DFT results

With DFT-PBEsol, we obtain for Ag2ZnSnS2Te2 in Aem2 a volume of 26 Å^3/atom.
With DFT-PBEsol, we obtain for In8Al2AsPSb8 in C222 a volume of 32 Å^3/atom.
Calculations on AsO2 in Pmna (under an applied pressure of 3 GPa) with r2SCAN+D3(BJ) yield a volume of 12 Å^3/atom. As measured, AsO2 (Pnma) at ambient pressure has a volume of 13.63 Å³/atom (diffraction).
With MS0, we obtain for Rb3KCa2Pb2 in Pm (+1% equibiaxial strain in (100)) a volume of 54 Å^3/atom.